DD-r2SCANH run on InGa2Al3As6 (P3m1), +1.6% [11-20] uniaxial strain finished: calculated band gap = 1.3 eV
DFT-PBEsol run on V2OF5 (C2) finished: net moment = 0.4 μB/atom
SevenNet-l3i5 (machine-learned potential) run on MnRh2Se4 (C2/m) finished: bulk modulus = 37 GPa
DFT-r2SCAN run on MgCd3 (Pmmn) (remark: doubtful) finished: refractive index at 589 nm = 1.561
DFT-r2SCAN run on MgTiO3 (Cmcm) finished: volume = 10 Å³/atom; vs experiment: MgTiO3 (R-3): volume 10.25 Å³/atom (diffraction)
DFT-HSE06 run on C6H8I2N2Ni (P2/c) finished: calculated smallest direct gap = 2.991 eV, hole mass (harmonic mean over directions) = 1.220 m_e
rMS-RPBEl run on Co2Pt (P-3m1) finished: density of states within about 0.2 eV of the Fermi level = 0.786 states/eV per atom, mean Fermi velocity = 4.133 10⁵ m/s, spin polarisation near the Fermi level = -60.57 %, largest spin moment on one atom = 1.915 μB
DFT-r2SCAN run on KSnAs (P6_3mc), +2% equibiaxial strain in (10-10) finished: lattice constant c = 13.07 Å, density = 3.951 g/cm³, mean distance to the nearest neighbour = 2.927 Å, shortest distance from Sn to its first shell of neighbours = 2.722 Å, longest distance from Sn to its first shell of neighbours = 2.750 Å, strain normal to the (10-10) plane = -1.063 %; vs experiment: unstrained KSnAs (P63mc): a = 4.1, c = 12.824 Å (298 K, powder XRD)
vdW-DF2 run on ZrGaMg2 (I4/mmm) finished: density of states within about 0.2 eV of the Fermi level = 0.980 states/eV per atom, mean Fermi velocity = 3.245 10⁵ m/s
DFT-r2SCAN run on BaAg2GeSe3S (Cm), -1.5% equibiaxial strain in (010) finished: longest distance from Ag to its first shell of neighbours = 2.757 Å, strain normal to the (010) plane = 1.258 %
BEEF-vdW run on Pt5CuP (P4/mmm), -1.2% [100] uniaxial strain finished: density of states within about 0.2 eV of the Fermi level = 0.798 states/eV per atom, energy relative to the unstrained cell = 0.808 meV/atom, uniaxial stress, positive in tension = -1.362 GPa
r2SCAN+rVV10 run on Pb3ZrTiRuO9 (Amm2) finished: density of states within about 0.4 eV of the Fermi level = 0.121 states/eV per atom, spin polarisation near the Fermi level = -91.97 %, largest spin moment on one atom = 1.213 μB
PET-MAD-S 1.6 (machine-learned potential) run on TlAuSe (Cmcm) (remark: without LO-TO splitting) finished: top optical phonon = 225 cm-1
DFT-r2SCAN run on Ni3Si (Pm-3m) finished: elastic constant C44 = 150.1 GPa, Poisson's ratio (Hill average) = 0.287, longitudinal speed of sound in a polycrystal = 7.009 km/s, transverse speed of sound in a polycrystal = 3.833 km/s, elastic Debye temperature = 583.0 K
PET-OMat-S (machine-learned potential) run on Li3MgRu4Zn4 (Cm) finished: lowest optical phonon at the zone centre (negative if imaginary) = 45.26 cm⁻¹
DFT (LDA) run on AlB2-type VB2 (P6/mmm) (remark: without LO-TO splitting) finished: top optical phonon = 954 cm-1
DFT (LDA) run on SnH2Br2 (C2/c) finished: volume = 20 Å³/atom
DFT-r2SCAN run on Y3Sb2Se (Immm) finished: volume = 28 Å³/atom
DFT-r2SCAN run on Mn2N (Pnnm), +1% equibiaxial strain in (001) finished: density of states within about 0.2 eV of the Fermi level = 0.414 states/eV per atom, spin polarisation near the Fermi level = 17.10 %, largest spin moment on one atom = 2.688 μB, energy relative to the unstrained cell = 2.686 meV/atom, mean in-plane stress, positive in tension = 4.383 GPa; vs experiment: unstrained Mn2N (orthorhombic, Pbcn): ordered moment 1.6 μB (for Mn, 120 K)
PBEsol+D3(BJ) run on CsHg2GaTe4 (I222) (remark: doubtful: it relaxed to a cell whose proportions differ from the given one's by over 8%) finished: calculated smallest direct gap = 0.450 eV
PBEsol+U run on O3-LiCrO2, AFM, alternating (10-11) planes finished: net moment = 0.0 μB/atom
r2SCAN+rVV10 run on ZnMn2TiO6 (R3), -1.5% biaxial strain in the (0001) plane (remark: doubtful) finished: mean electron mass = 2.03 m_e
OFR2 run on HgInGa4Se8 (P-42m), -1% equibiaxial strain in (001) (remark: doubtful: the average over energy may be far from the value at the Fermi level itself, and can even change the other way) finished: density of states within about 0.4 eV of the Fermi level = 0.244 states/eV per atom
rev-vdW-DF2 run on Sn2S3Se (P-1), -3.6% equibiaxial strain in (001) finished: energy relative to the unstrained cell = 16.30 meV/atom, mean in-plane stress, positive in tension = -3.155 GPa